Calculated properties

1. AuBiS2 [R-3m]: PBEsol volume 20.8 Å³/atom
2. SrTaH7 [P2_1/m]: PET-MAD-S 1.6 (machine-learned potential) volume 9.9 Å³/atom
3. Ti6PtIn [Pm-3], external pressure of 1.5 GPa: r2SCAN volume 16.6 Å³/atom
4. C4H3OsO4P [Cc]: rVV10 volume 14.3 Å³/atom
5. Cu2SnTe3 [Imm2], +0.5% biaxial strain in the (010) plane: PBEsol volume 28.1 Å³/atom
6. Sc6RuSe2 [P-62m]: SevenNet-0 (machine-learned potential) volume 19.9 Å³/atom
7. Ti3Mo4 [I4/mmm], +1.6% equibiaxial strain in (001): PET-MAD-S 1.6 (machine-learned potential) volume 16.4 Å³/atom
8. BaMnAl6 [P4/mmm]: HSE06 (remark: doubtful: it relaxed to a cell whose proportions differ from the given one's by over 8%) volume 21.7 Å³/atom
9. Pt2ZnGa2 [P-3m1]: HISS+SOC volume 16.0 Å³/atom
10. K4HClBr2 [P2/m]: PET-OMAD-S (machine-learned potential) volume 31.2 Å³/atom
11. Zn2InSb2 [P-3m1]: MACE-MPA-0 (machine-learned potential) volume 26.1 Å³/atom
12. ZrSc2Pt3Hg3 [Amm2]: r²SCAN+D3(BJ) volume 18.9 Å³/atom
13. CaZnSe2 [I-42d]: WC volume 25.0 Å³/atom
14. ZrCoNiCu [Pmmm]: HSE06 volume 13.0 Å³/atom
15. TCNE [P2_1/c]: rVV10 volume 14.9 Å³/atom
16. La4Co2ZnCd2 [Pm], +1.5% equibiaxial strain in (001): PBEsol volume 23.9 Å³/atom
17. HgMn2Zn2STe4 [P1]: r2SCAN volume 28.9 Å³/atom
18. Sn2CoN2 [I4/mmm]: r2SCAN (remark: doubtful) volume 15.1 Å³/atom
19. elpasolite Cs2NaYbF6: r²SCAN+rVV10 volume 17.4 Å³/atom
20. BWO [Aea2], +1% equibiaxial strain in (100): PBEsol volume 14.0 Å³/atom; vs observed: unstrained Bi2WO6 (Pca21): volume = 13.55 Å³/atom (diffraction)
21. Ag5Te2Se [C2/c]: r2SCAN volume 26.2 Å³/atom
22. Ca2AuO2Cl [R-3m], +1% equibiaxial strain in (0001): rSCAN volume 19.1 Å³/atom
23. LaPd5 [F-43m]: HSE06 volume 18.1 Å³/atom; vs observed: LaPd5 (P6/mmm): volume = 17.97 Å³/atom (diffraction)
24. Ta2Pd3Pt3 [Pmmm]: r2SCAN volume 15.4 Å³/atom
25. BaAl2ZrO6 [R32], external pressure of 6 GPa: PBEsol volume 10.4 Å³/atom
26. KNaNb2S6 [Cm]: PBEsol volume 22.2 Å³/atom
27. carbon diselenide [Pna2_1]: rVV10 volume 28.8 Å³/atom
28. GdMn2Si2 [I4/mmm], -0.8% biaxial strain in the (001) plane: PBEsol volume 15.1 Å³/atom
29. Sc6TeSe4 [C2/m]: MACE-MPA-0 (machine-learned potential) volume 22.1 Å³/atom
30. SrZn2O3 [Immm]: rigid-ion Morse (force field) volume 12.1 Å³/atom
31. SrHfPb2O6 [F-43m]: MACE-MPA-0 (machine-learned potential) volume 14.9 Å³/atom
32. SnSb2O6 [C2/c], -0.8% biaxial strain in the (001) plane: MACE-MPA-0 (machine-learned potential) volume 13.5 Å³/atom